HSE06+D3(BJ) run on Bi2OS2 (No. 129), P at the S position (PS) (1-fold site), with 25% phosphorus (remark: doubtful: the run may have ended in a false, metastable or unconverged electronic or spin state) finished: computed widest band gap in the vicinity of the Fermi level = 0.740 eV, net spin magnetic moment per cell = 0.111 μB, maximum atom-resolved spin moment = 0.049 μB; vs experiment: undoped Bi2OS2 (tetragonal layered, CeOBiS2 type, P4/nmm): band gap 0.99 eV (powder, diffuse reflectance)
TASK run on SrAg2AlSe4 (No. 23) finished: computed band gap E_g = 0.00 eV